{"compound": "Ca2CoO6Te(0 0 1) surface", "space_group": "P21/c, #14", "system": "Ca2O2 termination above 2 O, from the bulk band edges", "method": "r²SCAN+U", "ionization energy [eV]": 4.35}
{"compound": "ordered Hg0.125Cd0.875Te", "space_group": "F-43m, #216", "system": "cadmium vacancy hopping, ion charge: 2, path: the easiest", "method": "HSE06 on a learned potential's paths", "migration barrier [eV]": 1.10}
{"compound": "As2Mn2Sr(0 0 1) surface", "space_group": "I4/mmm, #139", "system": "half a plane of Sr termination above As", "method": "r2SCAN meta-GGA", "remark": "The ionisation energy lies outside the usual range, so it may be wrong", "moment within spheres of topmost atoms (Mn) [μB]": 3.88}
{"compound": "Ti8ON4", "space_group": "P-4m2", "method": "r2SCAN meta-GGA", "volume [Å³/atom]": 11.5}
{"compound": "PSr2", "space_group": "P-3m1, #164", "method": "r²SCAN+rVV10", "layer thickness between outermost nuclei [Å]": 3.15, "layer strain when freed [%]": 0.0, "layer spacing in the crystal [Å]": 7.48, "shortest contact between layers [Å]": 5.05}
{"compound": "Mg2Si10Sr11", "space_group": "C2/m, #12", "system": "V_Si⁰, site 4i at 0.24 0 0.25, Si-rich", "method": "r2SCAN meta-GGA", "formation energy [eV]": 1.87}
{"compound": "ordered AgIn0.5Al0.5Te2(1 0 1) surface", "space_group": "I-4, #82", "system": "Ag termination above Te and, on the other side, Te termination above Al, Te and In", "method": "r²SCAN+rVV10", "mean surface energy [J/m²]": 0.44, "mean tensile surface stress averaged over directions [N/m]": 0.2}
{"compound": "calcium magnesium silicide(1 0 1) surface", "space_group": "Pnma, #62", "system": "CaSi termination above Ca", "method": "r2SCAN meta-GGA", "tensile surface stress averaged over directions [N/m]": 0.2}
{"compound": "BaSr3F8", "space_group": "Pm-3m", "system": "Li on Sr's site, in the growth that favours it most", "method": "r²SCAN with HSE06 band edges", "formation energy with Fermi level at valence band top (charge +1) [eV]": 1.64, "formation energy with Fermi level at valence band top (charge 0) [eV]": 2.81, "formation energy with Fermi level at valence band top (charge -1) [eV]": 4.19}
{"compound": "Ca2SiSe4", "space_group": "Pnma", "system": "Se on Si's site", "method": "r²SCAN+rVV10 with HSE06 band edges", "remark": "further charges may be stable", "transition level above valence band (+2/0) [eV]": 0.71, "transition level below conduction band (+2/0) [eV]": 2.75, "transition level above valence band (0/-1) [eV]": 2.03, "transition level below conduction band (0/-1) [eV]": 1.42, "transition level above valence band (-1/-2) [eV]": 2.19, "transition level below conduction band (-1/-2) [eV]": 1.27}
{"compound": "yttrium aluminum garnet (Y3Al5O12)", "system": "Ti_Y", "method": "r²SCAN with HSE06 band edges", "emission width at 300 K (hole capture at charge 0) [eV]": 0.63}
{"compound": "Ag2ScInO4", "space_group": "P-3m1", "system": "N on O's site, site 2d at 1/3 2/3 0.41, in equilibrium with the phases into which the crystal would decompose", "method": "r²SCAN with HSE06 band edges", "remark": "further charges may be stable", "formation energy with Fermi level in mid gap [eV]": 4.83}
{"compound": "BeHgS2", "space_group": "I-42d, #122", "system": "Li_Hg, in the growth that favours it most", "method": "r²SCAN with HSE06 band edges", "formation energy with Fermi level in mid gap [eV]": -0.16}
{"compound": "InAl2Sb3", "space_group": "Cc", "system": "C on Sb's site, site 4a at 0.13 0.26 0.87", "method": "HSE06 hybrid DFT", "transition level above valence band (0/-1) [eV]": 0.03, "transition level below conduction band (0/-1) [eV]": 1.59}
{"compound": "potassium tetrachloropalladate(1 0 0) surface", "space_group": "P4/mmm, #123", "system": "half a plane of K termination above 2 Cl, from the bulk band edges", "method": "HSE06 hybrid DFT", "ionization energy [eV]": 5.67}
{"compound": "rock-salt calcium selenide(1 0 0) surface", "system": "CaSe termination above CaSe, from the bulk band edges", "method": "r²SCAN+rVV10", "electron affinity [eV]": 2.48, "experiment": "CaSe (Fm-3m): electron affinity 2.32 eV (temperature dependence of conductivity and thermionic emission)"}
{"compound": "tetragonal stannous oxide", "system": "V_Sn-H_i complex", "method": "HSE06 hybrid DFT", "binding energy (positive if they attract) (v_Sn(-2) + H_i(+1) → v_Sn–H_i(-1)) [eV]": 1.70}
{"compound": "BaO5PtY2(0 0 1) surface", "space_group": "P4/mbm, #127", "system": "half a plane of O termination above Y2O, from the bulk band edges", "method": "HSE06 hybrid DFT", "electron affinity [eV]": 2.55}
{"compound": "HgZnTe2", "space_group": "P-4m2", "system": "Hg vacancy, in the growth that favours it most", "method": "r²SCAN+rVV10 with HSE06 band edges", "remark": "further charges may be stable", "formation energy with Fermi level at valence band top (charge +3) [eV]": 2.30, "formation energy with Fermi level at valence band top (charge +2) [eV]": 1.76, "formation energy with Fermi level at valence band top (charge 0) [eV]": 1.35, "formation energy with Fermi level at valence band top (charge -2) [eV]": 1.64}
{"compound": "Mo(Se1−xTex)2 (x = 0.3635)", "space_group": "R3m, #160", "system": "chemically disordered alloy", "method": "HSE06 hybrid DFT", "gaps to the conduction edge at other points (near k = (0.33, 0.33, 0.25)) [eV]": 1.49}
{"compound": "CdxMg1−xSiAs2 (x = 0.643)", "space_group": "I-42d, #122", "system": "chemically disordered alloy", "method": "r2SCAN meta-GGA", "mean nearest neighbour distances (Cd–As) [Å]": 2.65, "mean nearest neighbour distances (Mg–As) [Å]": 2.61}
{"compound": "As3Sr2Zn2", "space_group": "C2/m, #12", "method": "r2SCAN meta-GGA", "formation energy [eV/atom]": -0.95}
{"compound": "ordered Hf0.5Zr0.5O2", "space_group": "Cmmm, #65", "system": "Cu_Hf", "method": "r²SCAN with HSE06 band edges", "unpaired electrons (charge 0)": 1, "unpaired electrons (charge -1)": 2, "unpaired electrons (charge -2)": 1, "unpaired electrons (charge -3)": 0.00}
{"compound": "SrCuScSe2S", "space_group": "Cmcm", "system": "N on Se's site", "method": "HSE06 hybrid DFT", "remark": "further charges may be stable", "transition level above valence band (0/-1) [eV]": 0.09, "transition level below conduction band (0/-1) [eV]": 1.53}